Simulation summary

r²SCAN+rVV10 run on triclinic CsHg2InI4 (cesium mercury indium iodide) (P1, no. 1) finished: energy above the convex hull = 89 meV/atom, cohesive energy per atom = 2.04 eV atom⁻¹, D_calc = 5.60 g/cm3, heat of formation with spin-orbit effects included = -0.675 eV atom⁻¹
DFT (r2SCAN) run on CaScPt2Ga4 (Amm2) finished: partial DOS of Ca 3d states at EF per eV and Ca atom = 0.34, partial DOS of Sc 3d states at EF per eV and Sc atom = 0.87, partial DOS of Pt 5d states at EF per eV and Pt atom = 0.21, partial DOS of Ga 4s states at EF per eV and Ga atom = 0.040, partial DOS of Ga 4p states at EF per eV and Ga atom = 0.34
DFT (r2SCAN) run on tetragonal CaIr4P3 (calcium iridium phosphide) (P4/mmm, no. 123) finished: interband ε2 at 3 eV = 16, interband ε2 at 5 eV = 11
DFT (r2SCAN) run on Ti6CSe2 (C2/m) finished: second-order elastic constant C44 = 97.5 GPa, second-order elastic constant C55 = 79.0 GPa, second-order elastic constant C66 = 101 GPa, second-order elastic constant C15 = 6.2 GPa, second-order elastic constant C25 = 1.7 GPa, second-order elastic constant C35 = -3.5 GPa
DFT (r2SCAN) run on tetragonal KTlCdF4 (potassium thallium cadmium fluoride) (I4mm, no. 107) finished: K 3p orbital occupancy per atom = 6.0, barycentre of the filled part of the K 3p band referenced to the valence band edge Ev = -11.04 eV, Tl 6s orbital occupancy per atom = 1.9, barycentre of the filled part of the Tl 6s band referenced to the valence band edge Ev = -2.25 eV, Tl 6p orbital occupancy per atom = 0.4, barycentre of the filled part of the Tl 6p band referenced to the valence band edge Ev = -2.43 eV
DFT (r2SCAN) run on Eu2RhCuIn4 (Amm2) finished: mean atomic volume = 22.9 A^3/atom
DFT (r2SCAN) run on NiPt (Pmc21) finished: formation energy = -0.09 eV atom⁻¹; vs expt.: NiPt (P4/mmm): formation enthalpy = -19 kJ/mol (298 K, calorimetry)
DFT (r2SCAN) run on orthorhombic BaIn intermetallic (Cmcm, no. 63) finished: worst-axis resistivity scaling figure of merit ρ0 × λ = 69.3 ×10⁻¹⁶ Ω m²